At the DFT-r2SCAN level, ordered Cd0.25Hg0.75S (R3m, No. 160) (at p = 0.5 GPa) shows a unit cell dimension a of 4.174 Å, a unit-cell edge length c of 40.82 Å, a density of 6.814 g cm⁻³, a mean nearest-neighbour distance of 2.552 Å and a mean distance between the sulfur site and the 4 closest atoms of 2.554 Å. According to DFT-r2SCAN, Y2AlSi2 (Immm, No. 71) has a unit cell dimension a of 4.077 Å, a lattice constant b of 5.710 Å, a unit-cell edge length c of 8.750 Å, a density of 4.255 g cm⁻³ and a mean nearest-neighbour distance of 2.686 Å. In experiments on Y2AlSi2 (Immm), a = 4.05, b = 5.748, c = 8.663 Å (single crystal, single-crystal X-ray diffraction, on the paper's own axes). According to DFT-r2SCAN, Sr2PdAg (P4/mmm) has a unit cell dimension a of 3.799 Å, a unit-cell edge length c of 7.635 Å, a density of 5.870 g cm⁻³ and a mean nearest-neighbour distance of 3.263 Å. At the DFT-r2SCAN level, α-ditantalum carbide shows a unit cell dimension a of 3.111 Å, a unit-cell edge length c of 4.942 Å, a density of 14.99 g cm⁻³ and a mean nearest-neighbour distance of 2.189 Å. Experiment gives Ta2C (P-3m1) a = 3.105, c = 4.944 Å (hcp) and a density of 15.1 g/cm³ (298 K). According to DFT-r2SCAN, TaNbMoP3 (R3, No. 146) has a unit cell dimension a of 5.719 Å, a unit-cell edge length c of 9.785 Å, a density of 8.318 g cm⁻³ and a mean nearest-neighbour distance of 2.502 Å. According to DFT-r2SCAN, ordered Mg0.2Hg0.8Se0.8Te0.2 (I-4m2, No. 119) (biaxial ε_∥ = +1.2%, (001) plane) has a unit cell dimension a of 4.476 Å, a unit-cell edge length c of 30.10 Å, a density of 6.996 g cm⁻³, a mean nearest-neighbour distance of 2.677 Å, a shortest Se nearest-neighbour distance of 2.596 Å and a longest Se–neighbour distance in the first coordination sphere of 2.697 Å. According to DFT-r2SCAN, In2AlP2As (I-4m2, No. 119) has a unit cell dimension a of 4.113 Å, a unit-cell edge length c of 17.48 Å, a density of 4.420 g cm⁻³, a mean nearest-neighbour distance of 2.490 Å, a shortest In nearest-neighbour distance of 2.556 Å and a longest In–neighbour distance in the first coordination sphere of 2.604 Å. At the DFT-r2SCAN level, ordered Ga0.75Al0.25P0.5As0.5 (R3m, No. 160) shows a unit cell dimension a of 3.934 Å, a unit-cell edge length c of 38.54 Å, a density of 4.319 g cm⁻³ and a mean nearest-neighbour distance of 2.392 Å. At the DFT-HSE06 level, BaAu2SiTe3Se (P1, No. 1) (+0.8% [100] uniaxial strain) shows a unit cell dimension a of 7.085 Å, a lattice constant b of 7.105 Å, a unit-cell edge length c of 6.991 Å, a density of 6.443 g cm⁻³, a mean nearest-neighbour distance of 2.577 Å and a shortest Te nearest-neighbour distance of 2.526 Å. At the DFT-r2SCAN level, Heusler Co2MnSb (at p = 1.5 GPa) shows a unit cell dimension a of 5.957 Å, a density of 9.255 g cm⁻³, a mean nearest-neighbour distance of 2.580 Å, a shortest Co nearest-neighbour distance of 2.580 Å, a longest Co–neighbour distance in the first coordination sphere of 2.580 Å and a dilatation ΔV/V of -0.817 %. At the DFT-r2SCAN level, wolframite-type scandium orthoniobate (P2/c, No. 13) (-2% [001] uniaxial strain) shows a unit cell dimension a of 4.866 Å, a lattice constant b of 5.706 Å, a unit-cell edge length c of 4.991 Å, a density of 4.838 g cm⁻³, a mean nearest-neighbour distance of 1.937 Å and a shortest O nearest-neighbour distance of 1.880 Å. According to DFT-HSE06, KAgSe (P63/mmc) has a unit cell dimension a of 4.547 Å, a unit-cell edge length c of 9.375 Å, a density of 4.470 g cm⁻³ and a mean nearest-neighbour distance of 2.923 Å. Experiment gives KAgSe (PbFCl type, P4/nmm) a density of 4.84 g/cm³ (X-ray density, X-ray diffraction). According to DFT-r2SCAN, HgGaAlS3Se (P1) (-3% biaxial strain in the (010) plane) has a unit cell dimension a of 5.453 Å, a lattice constant b of 5.814 Å, a unit-cell edge length c of 6.283 Å, a density of 4.911 g cm⁻³, a mean nearest-neighbour distance of 2.315 Å and a shortest Hg nearest-neighbour distance of 2.547 Å. At the DFT-r2SCAN level, Sc3GaN (Pm-3m, No. 221) shows a unit cell dimension a of 4.378 Å, a density of 4.325 g cm⁻³ and a mean nearest-neighbour distance of 2.371 Å. At the DFT-HSE06 level, TiSiC2 (P3m1) (at 12 GPa) shows a unit cell dimension a of 3.195 Å, a unit-cell edge length c of 4.912 Å, a density of 3.822 g cm⁻³, a mean nearest-neighbour distance of 1.879 Å, a shortest C nearest-neighbour distance of 1.845 Å and a longest C–neighbour distance in the first coordination sphere of 2.064 Å. According to DFT-r2SCAN, In5AlAs2Sb4 (P3m1, No. 156) has a unit cell dimension a of 4.485 Å, a unit-cell edge length c of 22.00 Å, a density of 5.364 g cm⁻³ and a mean nearest-neighbour distance of 2.705 Å. According to DFT-r2SCAN, Ti6HfNb2In3 (Cmmm, No. 65) (biaxial ε_∥ = -2.4%, (001) plane) has a unit cell dimension a of 4.666 Å, a lattice constant b of 13.95 Å, a unit-cell edge length c of 6.768 Å, a density of 7.509 g cm⁻³, a mean nearest-neighbour distance of 2.823 Å and a shortest Ti nearest-neighbour distance of 2.782 Å. At the DFT-r2SCAN level, ordered Hf0.5Zr0.25Ti0.25N (Cmmm, No. 65) shows a unit cell dimension a of 6.316 Å, a lattice constant b of 8.943 Å, a unit-cell edge length c of 3.166 Å, a density of 10.25 g cm⁻³ and a mean nearest-neighbour distance of 2.212 Å. According to DFT-r2SCAN, ordered W0.5Mo0.5O2 (Cmmm, No. 65) (-1.5% [001] uniaxial strain) has a unit cell dimension a of 6.994 Å, a lattice constant b of 7.024 Å, a unit-cell edge length c of 2.655 Å, a density of 8.755 g cm⁻³, a mean nearest-neighbour distance of 1.963 Å and a shortest O nearest-neighbour distance of 1.942 Å. According to DFT-r2SCAN, CdZn2O3 (P3m1, No. 156) has a unit cell dimension a of 3.306 Å, a unit-cell edge length c of 8.329 Å, a density of 6.132 g cm⁻³ and a mean nearest-neighbour distance of 1.991 Å. At the DFT-r2SCAN level, ordered In0.25Ga0.75P0.25Sb0.75 (R3m, No. 160) shows a unit cell dimension a of 8.572 Å, a unit-cell edge length c of 10.55 Å, a density of 5.343 g cm⁻³, a mean nearest-neighbour distance of 2.542 Å and a mean separation ⟨d⟩ between gallium and its 4 closest neighbors of 2.603 Å. According to DFT-r2SCAN, body-centered cubic vanadium metal (starting from a body-centered cubic lattice) has a unit cell dimension a of 2.987 Å, a density of 6.351 g cm⁻³, a mean nearest-neighbour distance of 2.586 Å and a minimum V–neighbor distance d_min of 2.586 Å. Experimentally, V (Im-3m) has a = 3.039 Å (bcc) and a density of 6 g/cm³ (298 K). According to DFT-r2SCAN, NaYSeTe (I212121, No. 24) (biaxial ε_∥ = -0.8%, (001) plane) has a unit cell dimension a of 7.443 Å, a lattice constant b of 7.499 Å, a unit-cell edge length c of 9.777 Å, a density of 3.876 g cm⁻³, a mean nearest-neighbour distance of 2.823 Å and a shortest Te nearest-neighbour distance of 2.957 Å. According to DFT-r2SCAN, ordered Sn0.1875Si0.3125Ge0.5 (R3m, No. 160) has a unit cell dimension a of 4.072 Å, a unit-cell edge length c of 80.12 Å, a density of 4.667 g cm⁻³ and a mean nearest-neighbour distance of 2.439 Å.